First-principles data

At the DFT-r2SCAN level, full-Heusler YPd2Sb (remark: has imaginary modes) shows a most negative phonon frequency of -42 1/cm and an ω_max of 175 1/cm.
At the DFT-r2SCAN level, Li2 O6 Sn1 Te1 (space group Pnn2) shows a mean atomic volume of 11 A^3/atom. In experiments on Li2 O6 Sn1 Te1 (Pnn2), the volume is 10.89 Å³/atom (diffraction).